First-principles data

body-centered cubic Nb, P = 10 GPa | DFT (PBEsol) | lattice constant a: 3.217 Å | density: 9.265 g/cm³ | mean distance to the nearest neighbour: 2.786 Å | shortest distance from Nb to its first shell of neighbours: 2.786 Å | longest distance from Nb to its first shell of neighbours: 2.786 Å | change in volume: -4.797 %; vs experiment: Nb (Im-3m) at ambient pressure: density = 8.55 g/cm³ (annealed sheet); Nb (bcc, Im-3m) at ambient pressure: a = 3.301 Å (298 K)
monoclinic Cs3F7O2V2 (space group C2/c, monoclinic) | PBE+U | lattice constant a: 6.451 Å | lattice constant b: 11.16 Å | lattice constant c: 15.46 Å | β of the conventional cell: 90.50 °
monoclinic Ge6PbSn (space group Pm, monoclinic) | DFT (PBE) | lattice constant a: 7.404 Å | lattice constant b: 4.267 Å | lattice constant c: 7.451 Å | density: 5.699 g/cm³ | mean distance to the nearest neighbour: 2.559 Å | β of the conventional cell: 109.5 °
hexagonal Co5Ge3Ni2Si (space group P-6m2, hexagonal), P = 6 GPa | DFT (PBEsol) | lattice constant a: 3.852 Å | lattice constant c: 9.649 Å | density: 8.812 g/cm³ | mean distance to the nearest neighbour: 2.282 Å | shortest distance from Si to its first shell of neighbours: 2.224 Å | longest distance from Si to its first shell of neighbours: 2.519 Å
LiSr2CoN2 (space group P42/mnm), no spin | DFT (PBE) | lattice constant a: 5.348 Å | lattice constant c: 7.432 Å | density: 4.205 g/cm³ | mean distance to the nearest neighbour: 2.105 Å; vs experiment: LiSr2CoN2 (P42/mnm): a = 5.433, c = 7.353 Å (single crystal, 293 K, single-crystal X-ray diffraction)
RuMo4 (space group I4/mmm), at 4.5 GPa | DFT (PBE) | lattice constant a: 2.695 Å | lattice constant c: 21.19 Å | density: 10.46 g/cm³ | mean distance to the nearest neighbour: 2.695 Å | shortest distance from Ru to its first shell of neighbours: 2.695 Å | longest distance from Ru to its first shell of neighbours: 2.709 Å
rhombohedral CuTi (space group R-3m, rhombohedral) | DFT (PBE) | lattice constant a: 2.711 Å | lattice constant c: 13.73 Å | density: 6.351 g/cm³ | mean distance to the nearest neighbour: 2.711 Å | shortest distance from Cu to another atom: 2.711 Å; vs experiment: CuTi (amorphous): density = 6.25 g/cm³
rhombohedral BiS3Sb (space group R3m, rhombohedral), P = 8 GPa | DFT (PBEsol) | lattice constant a: 3.710 Å | lattice constant c: 25.41 Å | density: 7.020 g/cm³ | mean distance to the nearest neighbour: 2.609 Å | mean distance from the S site to its 6 nearest neighbours: 2.611 Å